DFT results

Cs2HfMgBr6 [P-3m1] was studied in PET-OMat-S (machine-learned potential), where its formation enthalpy equals -1.53 eV atom⁻¹.

tetragonal Sn₄PbTe₅ [I4/mmm, No. 139] was studied in SevenNet-l3i5 (machine-learned potential), where its formation enthalpy equals -0.32 eV atom⁻¹.

Within r2SCAN, rhombohedral SnHgS₂ [R3m, No. 160] (remark: doubtful: it includes the strain energy of another functional's geometry) is found to have a formation enthalpy of -0.18 eV atom⁻¹.

L10 PtFe was studied in r2SCAN (remark: doubtful: it includes the strain energy of another functional's geometry), where its formation enthalpy equals -0.33 eV atom⁻¹. Experimentally, it has a formation enthalpy of -0.238 eV per atom (give or take 0.02).

monoclinic SnAgIn₃ [Cm, No. 8] was studied in PET-OMat-S (machine-learned potential), where its formation enthalpy equals 0.02 eV atom⁻¹.

Within PBE+D3(BJ), orthorhombic W₃NbS₈ [Pmm2, No. 25] is found to have a formation enthalpy of -1.00 eV atom⁻¹.

trigonal SnSi₂Ge₃ [P3m1, No. 156] was studied in PBEsol, where its formation enthalpy equals 0.07 eV atom⁻¹.

Within PBE+U, orthorhombic V₂CaP₂O₁₀ [Fdd2, No. 43] is found to have a formation enthalpy of -2.82 eV atom⁻¹.

Li8GeO6 [R-3] was studied in revTPSS (remark: doubtful: it includes the strain energy of another functional's geometry), where its formation enthalpy equals -1.93 eV atom⁻¹.

Within PET-OMat-S (machine-learned potential), tetragonal ordered Ta₀.₅Nb₀.₅Te₄ [P422, No. 89] is found to have a formation enthalpy of -0.30 eV atom⁻¹.

Mn2PI [Cm] was studied in PBE, where its formation enthalpy equals -0.23 eV atom⁻¹.

trigonal VPbCO [P3m1, No. 156] was studied in rev-vdW-DF2, where its formation enthalpy equals -0.50 eV atom⁻¹.

Within PBE, Hf6TaCo3C8 [P6/mmm] is found to have a formation enthalpy of -0.03 eV atom⁻¹.

Within r²SCAN+rVV10, scheelite-type WPbO₄ [I4₁/a, No. 88] is found to have a formation enthalpy of -2.11 eV atom⁻¹. Experimentally, WPbO4 (I41/a) has a formation enthalpy of -1121.3 kJ/mol (tetragonal, 298 K).

tetragonal SnAuCu₆ [P4/mmm, No. 123] was studied in PBE, where its formation enthalpy equals 0.00 eV atom⁻¹.

tetragonal Ni₃Pt₄Fe [P4mm, No. 99] was studied in PBE, where its formation enthalpy equals -0.10 eV atom⁻¹.

Within r2SCAN, tetragonal Sn₃ZrO₈ [P4̄m2, No. 115] (remark: doubtful: it includes the strain energy of another functional's geometry) is found to have a formation enthalpy of -2.32 eV atom⁻¹.

Within PBE, As8Te9 [R-3m] (remark: doubtful: it includes the strain energy of another functional's geometry) is found to have a formation enthalpy of 0.02 eV atom⁻¹.

rhombohedral GeSiCSn [R3m, No. 160] was studied in PBE+rVV10L (remark: doubtful: it includes the strain energy of another functional's geometry), where its formation enthalpy equals 0.20 eV atom⁻¹.

Within PBE, rhombohedral NbVCP [R3m, No. 160] is found to have a formation enthalpy of -0.61 eV atom⁻¹.

Within MS2, orthorhombic TiZrPb₂O₆ [Amm2, No. 38] (remark: doubtful: it includes the strain energy of another functional's geometry) is found to have a formation enthalpy of -2.55 eV atom⁻¹.

tetragonal VTiO₄ [I4̄m2, No. 119] (starting from the F₂₂₂ structure) was studied in PBE, where its formation enthalpy equals -2.68 eV atom⁻¹.

monoclinic NbNiO₄ [P2/c, No. 13] was studied in PBEsol, where its formation enthalpy equals -1.85 eV atom⁻¹.

monoclinic TaInSr₂O₆ [C2/m, No. 12] was studied in PBEsol, where its formation enthalpy equals -2.79 eV atom⁻¹.